We ran r2SCAN on CoNiIn12 (space group I4/mmm) and found that its DOS within ~0.4 eV of EF is 0.527 states/eV per atom.
When C10H8BCl2N2 (space group P-1) (P = 2 GPa) is calculated with HSE06+D3, the cell volume per atom is 10 Å^3/atom. Experimentally, C10H8BCl2N2 (P-1) at ambient pressure has a volume of 11.18 Å³/atom (100 K, diffraction).
When ScGaGe (space group Cmcm) is calculated with PBEsol, the DOS within ~0.2 eV of EF is 0.370 states/eV per atom, the isotropic shear modulus μ (Hill approximation) is 40.59 GPa, the Young's modulus E in the Hill approximation is 105.5 GPa, the νH is 0.300, the longitudinal sound velocity vl (polycrystalline) is 4.922 km s⁻¹ and the polycrystalline shear wave velocity is 2.631 km s⁻¹.
We ran SOGGA11 on Ta7Si (space group I4/mmm) (remark: doubtful: it includes the strain energy of another functional's geometry) and found that its E_f is 0.0 eV per atom.
When aluminium tetraoxycarbide (space group Cmc21) (+1.5% axial strain along [001] at fixed cross-section) is calculated with r2SCAN, the conduction-band effective mass is 0.39 m_e.
We ran r²SCAN+SOC on Rh2Zn3Pt3 (space group C222) and found that its cell volume per atom is 14 Å^3/atom.
When C17H10N5O8Se4 (space group P-1) is calculated with HSE06+D3(BJ) (remark: doubtful: it includes the strain energy of another functional's geometry), the E_f is 0.0 eV per atom.
When CaY2ZrO6 (space group R3) is calculated with GAM, the E_f is -3.0 eV per atom.
We ran HSE06 on Au3InSnBi (space group R3) and found that its DOS within ~0.2 eV of EF is 0.267 states/eV per atom.
We ran r2SCAN on Li3In2 (space group R-3m) and found that its cell volume per atom is 19 Å^3/atom. When Li3In2 (R-3m) is measured, the volume is 19.18 Å³/atom (diffraction).
We ran LDA on Hf4SnSe6Te4 (space group P3m1) (remark: doubtful: it includes the strain energy of another functional's geometry) and found that its E_f is -0.9 eV per atom.
When ordered W1.5Mo0.5Si (space group Fmm2) (uniaxially strained by +2% along [100]) is calculated with r2SCAN, the cell volume per atom is 15 Å^3/atom.